The (11-20) surface of GaAlN2 (R3m) (4.7 Å film) was studied in DFT (PBEsol), where its ionization energy equals 5.41 eV. A (001) slab of tetragonal GaSc2N3 (I4/mmm, #139) (19.7 Å thick film) was studied in DFT (LDA), where its ionization energy equals 3.88 eV. Within WC, a (100) slab of tetragonal AlB2N3 (I-4m2, #119) (4.1 Å thick film) is found to have an ionization energy of 5.33 eV. Within DFT (PBEsol), a (11-20) slab of rhombohedral MgGePAs (R3m, #160) (4.0 Å thick film) is found to have an ionization energy of 5.54 eV. Within vdW-DF-cx, a sheet of In2TeSe (Cm) (1 layer) (remark: doubtful) is found to have an ionization energy of 5.56 eV. The (11-20) surface of Na3Cl2Br (P-6m2) (6.0 Å film) was studied in DFT (PBE), where its ionization energy equals 6.23 eV. A (11-20) slab of trigonal InScN2 (P3m1, #156) (7.1 Å thick film) was studied in optB88-vdW, where its ionization energy equals 4.89 eV. A (001) slab of monoclinic zinc tungsten oxide (P2/c, #13) (5.0 Å thick film) was studied in DFT (PBE), where its ionization energy equals 7.82 eV. A (010) slab of monoclinic GaCuSSe (Cc, #9) (11.5 Å thick film) was studied in DFT (PBEsol), where its ionization energy equals 5.24 eV. Within HSE06@PBE, a (110) slab of orthorhombic SnSiO4 (C222_1, #20) (5.1 Å thick film) is found to have an ionization energy of 9.56 eV. Within HSE06@PBE, a (100) slab of cotunnite-type calcium dihydride (Pnma, #62) (14.8 Å thick film) is found to have an ionization energy of 5.91 eV. A (100) slab of tetragonal zirconium oxide (3.6 Å thick film) was studied in DFT (PBE), where its ionization energy equals 6.12 eV. Within RPBE, a (010) slab of monoclinic ScNa3Cl6 (P2_1/c, #14) (3.6 Å thick film) is found to have an ionization energy of 6.29 eV. A (010) slab of orthorhombic GeSc2SeTe3 (Imm2, #44) (11.6 Å thick film) was studied in DFT (PBEsol), where its ionization energy equals 4.60 eV. A 2D sheet of orthorhombic SnGeSe2 (Pmc2_1, #26) (1-layer slab) was studied in DFT (PBE) (remark: doubtful), where its ionization energy equals 4.83 eV. A 2D sheet of Bi5SbTe9 was studied in LAK, where its ionization energy equals 5.31 eV. A (110) slab of aluminium antimonide (13.1 Å thick film) was studied in PBEsol+D3, where its ionization energy equals 4.83 eV. Experimentally, it has an ionisation energy of 5.22 eV ((110) face). A 2D sheet of indium(II) telluride was studied in DFT (PBE), where its ionization energy equals 5.42 eV. A 2D sheet of rhombohedral antimony tritelluride (R-3m, #166) (3L) was studied in PBE+D3(BJ), where its ionization energy equals 4.56 eV. Within DFT (PBEsol), a (100) slab of orthorhombic SiGeO4 (Cmmm, #65) (12.3 Å thick film) is found to have an ionization energy of 8.07 eV. Within DFT (PBE), a (11-20) slab of rhombohedral AlInO3 (R3c, #161) (10.3 Å thick film) is found to have an ionization energy of 6.58 eV. Within DFT (PBE), a (11-20) slab of ferroelectric lithium metatantalate (R3c, #161) (10.3 Å thick film) is found to have an ionization energy of 6.79 eV. A (11-20) slab of trigonal Al2GaAs3 (P3m1, #156) (10.1 Å thick film) was studied in DFT (r2SCAN), where its ionization energy equals 5.47 eV. Within r2SCAN+rVV10, a (10-10) slab of trigonal AlInCu2O4 (P-3m1, #164) (10.8 Å thick film) is found to have an ionization energy of 4.88 eV.